{"compound": "GaSc3C", "space_group": "P63/mmc", "system": "same cell size and shape as Sc3GaO", "method": "HSE12s", "computed band gap [eV]": 0.00}
{"compound": "Ag2SrBaP2", "space_group": "P-3m1", "method": "LDA (VWN)", "remark": "doubtful: the gap is so narrow that the bands may be crossed or inverted", "computed band gap [eV]": 0.11}
{"compound": "HfTiCN", "space_group": "P4mm", "method": "DFT (LDA)", "computed band gap [eV]": 0.00}
{"compound": "Al2Ga2ScN5", "space_group": "R3m", "system": "(0001)-plane biaxial strain: +1%, cell clamped out of plane", "method": "HSE12", "computed band gap [eV]": 4.09}
{"compound": "ordered Zr0.5Ti0.5O2", "space_group": "I41md", "method": "LDA (VWN)", "computed band gap [eV]": 2.28, "expt.": "Zr0.5Ti0.5O2 (alloy, Pbcn): band gap 3.65 eV (diffuse reflectance at room temperature)"}
{"compound": "MgTi3C", "space_group": "Pm-3m", "method": "GAM", "computed band gap [eV]": 0.00}
{"compound": "Ta2O5", "space_group": "Pmmn", "system": "+0.8% (100) biaxial strain", "method": "hybrid DFT (HSE06)", "computed band gap [eV]": 3.96, "expt.": "unstrained Ta2O5 (phase not stated): band gap 3.9 eV"}
{"compound": "Ga3BP4", "space_group": "R3m", "system": "+2% uniaxial strain along [0001], other dimensions held", "method": "DD-r²SCANH", "computed band gap [eV]": 1.60}
{"compound": "PbSnGa2Sr3", "space_group": "Imm2", "method": "DFT (PBEsol)", "computed band gap [eV]": 0.00}
{"compound": "ZnBe3SeTe3", "space_group": "Pm", "system": "-1% (100) biaxial strain", "method": "hybrid DFT (HSE06)", "computed band gap [eV]": 2.22}
{"compound": "HgTeS2", "space_group": "C2/m", "method": "RS-DDH", "computed band gap [eV]": 0.96}
{"compound": "Al2GaInP4", "space_group": "Cm", "system": "(001)-plane biaxial strain: -4.5%, cell clamped out of plane", "method": "PBE0", "computed band gap [eV]": 2.45}
{"compound": "Ba2GeSe4", "space_group": "Ama2", "method": "r²SCAN+SOC", "computed band gap [eV]": 2.14}
{"compound": "Zn3CdS4", "space_group": "Amm2", "method": "PBEsol+D3", "computed band gap [eV]": 1.99, "expt.": "Cd0.25Zn0.75S (alloy, P63mc): band gap 3.2 eV (film, optical absorption)"}
{"compound": "CsCuC2", "space_group": "P42/mmc", "system": "+0.75% uniaxial strain along [110]", "method": "DFT (r2SCAN)", "computed band gap [eV]": 1.81}
{"compound": "AgAlSTe", "space_group": "I212121", "method": "evGW@r²SCAN", "computed band gap [eV]": 2.28}
{"compound": "Ni4PtZr", "space_group": "F-43m", "system": "external pressure of 5 GPa", "method": "HSE03", "computed band gap [eV]": 0.00}
{"compound": "BiCdInCl6", "space_group": "P312", "method": "hybrid DFT (HSE06)", "computed band gap [eV]": 4.04}
{"compound": "HfSnO4", "space_group": "I-4m2", "system": "-0.8% biaxial strain in the (110) plane", "method": "M08-SO", "computed band gap [eV]": 7.77}
{"compound": "CdCaC2N4", "space_group": "R-3m", "system": "superlattice with a 1 + 1 repeat", "method": "DFT (r2SCAN)", "computed band gap [eV]": 3.30}
{"compound": "In2PdBa", "space_group": "Cmcm", "method": "DFT (r2SCAN)", "computed band gap [eV]": 0.00}
{"compound": "BiAl2PTe4", "space_group": "P2/m", "method": "hybrid DFT (HSE06)", "computed band gap [eV]": 0.00}
{"compound": "NiZnHf", "space_group": "I4mm", "method": "hybrid DFT (HSE06)", "computed band gap [eV]": 0.00}
{"compound": "Sn3HfSSe7", "space_group": "P3m1", "method": "HISS", "computed band gap [eV]": 1.42}
{"compound": "SnSi4O9", "space_group": "C2", "method": "GW (G₀W₀@PBEsol)", "computed band gap [eV]": 5.29}
{"compound": "ThCa2Te4", "space_group": "Cmmm", "method": "hybrid DFT (HSE06)", "computed band gap [eV]": 2.03}
{"compound": "VFeSb", "space_group": "P63/mmc", "method": "hybrid DFT (HSE06)", "computed band gap [eV]": 0.00}
{"compound": "GaAlIn2S4", "space_group": "Cm", "system": "(010)-plane biaxial strain: +1%, cell clamped out of plane", "method": "DFT (LDA)", "computed band gap [eV]": 1.11}
{"compound": "AlInSe2", "space_group": "Cm", "method": "hybrid DFT (HSE06)", "computed band gap [eV]": 0.16}
{"compound": "Sc4YLa3Sb4", "space_group": "I4mm", "method": "DFT (PBEsol)", "computed band gap [eV]": 0.00}
{"compound": "VTiGe2Si2", "space_group": "C2", "system": "same cell size and shape as TiNbGe2Si2", "method": "DFT (LDA)", "computed band gap [eV]": 0.00}
{"compound": "Ta3W2Ti", "space_group": "P3m1", "method": "hybrid DFT (HSE06)", "computed band gap [eV]": 0.00}